| compound | symmetry | system | theory | remark | theoretical band gap E_g [eV] | measured |
|---|---|---|---|---|---|---|
| Cd2ZnSe3 | Imm2 | - | DFT (PBEsol) | - | 0.62 | Cd2ZnSe3 (alloy, P63mc): band gap = 1.99 eV (295 K, photoluminescence) |
| CuAsSe | Pnma | - | r2SCAN meta-GGA | - | 0.00 | - |
| Mg4RbAs3 | P4/mmm | on the lattice of RbMg4Sb3 | HSE06 hybrid DFT | - | 1.44 | - |
| ZnAlInO4 | R3m | - | DFT-LDA | - | 1.84 | - |
| ordered SnS0.5Se0.25Te0.25 | P4mm | - | r2SCAN meta-GGA | doubtful: the gap is so narrow that the bands may be crossed or inverted | 0.09 | - |
| TiSc2N | Immm | - | HSE06 hybrid DFT | - | 0.00 | - |
| PbCd2Se2S2 | Fmm2 | - | HSE06 hybrid DFT | - | 1.35 | - |
| MgBa2SeO6 | Fm-3m | - | AM05 | - | 0.90 | - |
| ordered Si0.5Sn0.5 | P6_3mc | at 4 GPa | DFT (PBEsol) | - | 0.24 | - |
| Ba3SrNb2O9 | P-3m1 | - | HSE06 hybrid DFT | - | 4.45 | - |
| Al2Zn2MgLa | P-3m1 | - | HSE06 hybrid DFT | - | 0.00 | - |
| NaCdCl3 | Pm-3m | - | HSE06@PBE | - | 3.10 | - |
| Hf3BN | R3m | - | DFT-LDA | - | 0.00 | - |
| MoTaC2 | P-6 | - | HSE06 hybrid DFT | - | 0.00 | - |
| PbSi3 | P3m1 | on the lattice of SnSi3 | WC | - | 0.00 | - |
| V3NbCo4 | I4/mmm | - | HSEsol | - | 0.00 | - |
| SnPb4S3TeSe | Imm2 | - | revPBE0 | - | 1.38 | - |
| Rb2SeCl4I2 | I4/mmm | - | HSE06 hybrid DFT | - | 2.08 | - |
| ordered Cd0.75Hg0.25Te | R3m | - | r2SCAN meta-GGA | - | 0.53 | Cd0.75Hg0.25Te (alloy, F-43m): optical gap = 1.15 eV (film, electrodeposited as x = 0.72, annealed at 300 C with Hg loss, optical absorption) |
| Mg2Cd2SeTe3 | Fmm2 | - | evGW0@r²SCAN | - | 2.66 | - |
| HfSnO3 | R3m | - | DFT-LDA | - | 2.66 | - |
| Al6P2AsSb3 | P3m1 | - | HSE06 hybrid DFT | - | 1.00 | - |
| Sn2AuIrMg4 | P-6m2 | - | HSE06 hybrid DFT | - | 0.00 | - |
| ordered GaP0.4Sb0.6 | I-4m2 | on the lattice of Al5P2Sb3 | HSE06 hybrid DFT | - | 0.77 | GaP0.4Sb0.6 (alloy, zinc blende, F-43m): band gap = 1.04 eV (film, 300 K, spectroscopic ellipsometry) |
| Cd5HgS6 | P31m | on the lattice of Cd5HgSe6 | SOGGA11-X | - | 3.18 | - |
| LiSbF6 | Fm-3m | - | r2SCAN meta-GGA | - | 6.10 | - |
| rock-salt InP | Fm-3m | +1% biaxial strain in the (110) plane, other dimensions held | HSE06 hybrid DFT | - | 0.00 | unstrained InP (F-43m): band gap = 1.42 eV (Varshni fit to 0 K) |
| InNi2Ba2 | R-3m | at 4 GPa | HSE06 hybrid DFT | - | 0.00 | - |
| AgRbSi2 | P4/mmm | - | TASK | - | 1.28 | - |
| ZnBaO2 | Cmcm | -0.5% biaxial strain in the (001) plane | M06-SX | - | 4.22 | - |
| PdCaSiN | P4/nmm | - | HSE06 hybrid DFT | - | 0.00 | - |
| GaLuK2O4 | P2/m | - | MVS | - | 3.44 | - |